Computed values

At the PBEsol level, AlB2N3 (I-4m2) shows a lattice parameter a of 2.707 Å, a c of 11.91 Å, a volumetric mass density of 3.447 g cm⁻³, an avg. NN distance rNN of 1.645 Å and a minimum atomic pair distance r_min of 1.607 Å.

According to PBEsol, the point defect P_C (next to 4 Ta) in TaSiC2 (P3m1) (1 of 16 replaced) has a lattice parameter a of 3.191 Å, a c of 11.12 Å, an average distance from the dopant site to its 4 nearest neighbors of 2.384 Å and a change in average atomic volume of 0.772 %.

According to PBE+D3(BJ), the point defect Te_S (next to 3 W) in MoWS2Se2 (P3m1) (1 of 8 replaced) has a lattice parameter a of 3.233 Å, a c of 12.64 Å, an average distance from the dopant site to its 3 nearest neighbors of 2.702 Å and a change in average atomic volume of 3.095 %.

According to r2SCAN, the point defect As_Ge in GeSi7 (Pm) (1 of 4 replaced) has a lattice parameter a of 6.350 Å, a unit cell dimension b of 3.844 Å, a c of 6.683 Å, an average distance from the dopant site to its 4 nearest neighbors of 2.430 Å and a change in average atomic volume of -0.008 %.

At the PBEsol level, the point defect Pd_Ni in Ni2PtFe (Cmmm) (6.25% Pd substitution) shows a lattice parameter a of 5.138 Å, a unit cell dimension b of 7.202 Å, a c of 2.629 Å, an average distance from the dopant site to its 12 nearest neighbors of 2.625 Å and a change in average atomic volume of 1.250 %.

According to PBE, Ti4CN3 (Cmmm) has a lattice parameter a of 6.039 Å, a unit cell dimension b of 8.547 Å and a c of 3.017 Å.

At the PBE level, AlYLa2O6 (R-3) shows a lattice parameter a of 5.802 Å and a c of 13.75 Å.

At the PBE level, MgO (F-43m) shows a lattice parameter a of 4.607 Å, a volumetric mass density of 2.737 g cm⁻³, an avg. NN distance rNN of 1.995 Å and an average distance from Mg to its 4 nearest neighbors of 1.995 Å. Experiment gives MgO (periclase, Fm-3m) a density of 3.6 g/cm³ (298 K).

According to LDA, CaFCl (P4/nmm) (at a (001) biaxial strain of +0.75%) has a lattice parameter a of 3.808 Å and a c of 6.589 Å. When unstrained CaFCl (P4/nmm) is measured, a = 3.894, c = 6.818 Å (diffraction).

According to PBE+D3(BJ), BiSb5Te6 (P3m1) has a lattice parameter a of 4.311 Å and a c of 23.46 Å.

According to PBEsol, Ta substituting for Nb in NbC (I4/mmm) (under -0.8% of biaxial strain in the (001) plane, 1 in 16) has a lattice parameter a of 3.116 Å, a c of 4.462 Å, an average distance from the dopant site to its 6 nearest neighbors of 2.203 Å and a change in average atomic volume of -0.005 %.

According to PBE, CuAl2-type NiZr2 has a lattice parameter a of 6.503 Å and a c of 5.234 Å. Experiment gives it a = 6.483, c = 5.267 Å (CuAl2 (C16) type, 298 K).

At the PBEsol level, ZnO (I4/mmm) (at a (001) biaxial strain of -0.8%) shows a lattice parameter a of 2.998 Å and a c of 4.316 Å.

At the PBEsol level, the point defect S_N (next to 1 Hf, 1 Nb and 4 Zr) in NbZr3Hf2N6 (P2/m) (1 of 12 replaced) shows a lattice parameter a of 5.592 Å, a unit cell dimension b of 3.230 Å, a c of 7.895 Å, an average distance from the dopant site to its 6 nearest neighbors of 2.458 Å and a change in average atomic volume of 3.936 %.

According to PBE+D3(BJ), Hf2TiSe6 (P-3m1) has a lattice parameter a of 3.645 Å and a c of 17.95 Å.

At the PBEsol level, the point defect Pb_Al (site 3 of 3) in Al5BN6 (R3) (1 of 20 replaced) shows a lattice parameter a of 5.294 Å, a c of 14.63 Å, an average distance from the dopant site to its 4 nearest neighbors of 2.261 Å and a change in average atomic volume of 2.692 %.

At the PBEsol level, As substituting for S (next to 3 Cd and 1 Hg) in Cd2HgZnS4 (P3m1) (25% As) shows a lattice parameter a of 3.982 Å, a c of 13.91 Å, an average distance from the dopant site to its 4 nearest neighbors of 2.605 Å and a change in average atomic volume of 1.396 %.

According to PBE+D3(BJ), ZnSnTe2 (R3m) has a lattice parameter a of 4.260 Å, a c of 24.44 Å, a volumetric mass density of 5.698 g cm⁻³, an avg. NN distance rNN of 2.706 Å and an average spacing between adjacent layers of 8.146 Å.

According to PBE, face-centered cubic Co has a lattice parameter a of 3.514 Å, a volumetric mass density of 9.020 g cm⁻³, an avg. NN distance rNN of 2.485 Å and an average distance from Co to its 12 nearest neighbors of 2.485 Å. Experiment gives it a = 3.548 Å (β, fcc, in vacuo) and a density of 8.7 g/cm³ (β, fcc (A1), 291 K).

At the PBE level, Mn substituting for Ag in KAg2SbS4 (I-42m) (1 in 8) shows a lattice parameter a of 6.798 Å, a c of 9.171 Å, an average distance from the dopant site to its 4 nearest neighbors of 2.378 Å and a change in average atomic volume of -0.288 %.

According to PBEsol, the point defect Ti_Hf in Hf2CN (R-3m) (25% Ti substitution) has a lattice parameter a of 3.179 Å, a c of 15.50 Å, an average distance from the dopant site to its 6 nearest neighbors of 2.197 Å and a change in average atomic volume of -4.441 %.

At the PBEsol level, NiPtGeSi (Pmn21) shows a lattice parameter a of 3.505 Å, a unit cell dimension b of 5.504 Å, a c of 5.825 Å, a volumetric mass density of 10.48 g cm⁻³, an avg. NN distance rNN of 2.396 Å and a minimum atomic pair distance r_min of 2.369 Å.

According to PBE+D3(BJ), Al substituting for Ga (site 3 of 8) in Ga8Te3Se4S (P3m1) (1 in 24) has a lattice parameter a of 3.879 Å, a c of 32.10 Å, an average distance from the dopant site to its 4 nearest neighbors of 2.397 Å and a change in average atomic volume of -0.058 %.

According to PBE, NbTaLi2O6 (Amm2) has a lattice parameter a of 5.672 Å, a unit cell dimension b of 6.639 Å, a c of 7.622 Å, a volumetric mass density of 4.440 g cm⁻³, an avg. NN distance rNN of 1.910 Å and a minimum atomic pair distance r_min of 1.783 Å.

At the r2SCAN+D3(BJ) level, WTiMoS6 (P3m1) shows a lattice parameter a of 3.218 Å and a c of 18.21 Å.

At the LDA level, AgMg (Pm-3m) shows a lattice parameter a of 3.240 Å, a volumetric mass density of 6.454 g cm⁻³, an avg. NN distance rNN of 2.806 Å and a minimum atomic pair distance r_min of 2.806 Å. Experimentally, AgMg (Pm-3m) has a = 3.305 Å (CsCl type (B2)) and a density of 6.042 g/cm³ (single crystal, 298 K).

At the r2SCAN level, Al substituting for Ga in A15 Nb3Ga (Pm-3n) (12.5% Al) shows a lattice parameter a of 5.160 Å, an average distance from the dopant site to its 12 nearest neighbors of 2.886 Å and a change in average atomic volume of -0.024 %.

According to PBE, the point defect Co_Fe in bcc Fe (Im-3m) (1 of 32 replaced) has a lattice parameter a of 2.834 Å, an average distance from the dopant site to its 8 nearest neighbors of 2.451 Å and a change in average atomic volume of 0.320 %.

According to LDA, zinc-blende TiC (F-43m) has a lattice parameter a of 4.652 Å.

At the PBE level, the point defect Re_Ru in FeSi-type RuSi (P213) (25% Re substitution) shows a lattice parameter a of 4.750 Å, an average distance from the dopant site to its 13 nearest neighbors of 2.720 Å and a change in average atomic volume of 1.077 %.

According to rev-vdW-DF2, Mo2STe3 (P-3m1) has a lattice parameter a of 3.441 Å and a c of 27.30 Å.

At the PBEsol level, Bi substituting for Te in Mg3CTe (Pm-3m) (1 in 8) shows a lattice parameter a of 4.463 Å, an average distance from the dopant site to its 12 nearest neighbors of 3.130 Å and a change in average atomic volume of 0.191 %.